Ca₆VSO₇ in F4̄3m by DFT-PBEsol -> volume 14.9 Å^3/atom
strontium cobalt tungstate in I4/m by DFT (r2SCAN) -> volume 12.4 Å^3/atom [observed: Sr2CoWO6 (P21/c): volume = 12.39 Å³/atom (diffraction)]
Al₄Te₂SeS in R3m by PET-OMAD-S+D3(BJ) (machine-learned potential) -> volume 25.1 Å^3/atom
Nb₄TaC₅ in I4/m by DFT (LDA) -> density of states within about 0.2 eV of the Fermi energy 0.366 states/eV per atom
Pd₅CuCd₄ in P4/mmm by PET-OMat-S (machine-learned potential) -> lowest zone-centre optic mode frequency (negative when imaginary) 46.07 cm⁻¹
PtPdGeSi in Pm by AM05 -> calculated E_gap 0.00 eV
Sc₄InGaN₂ in P6̄m2 by DFT (r2SCAN) -> lowest zone-centre optic mode frequency (negative when imaginary) 73.13 cm⁻¹
RuCrP2 in Pmc21 by vdW-DF-C09 (remark: doubtful: it includes the strain energy of another functional's geometry) -> ΔE_f -0.55 eV/atom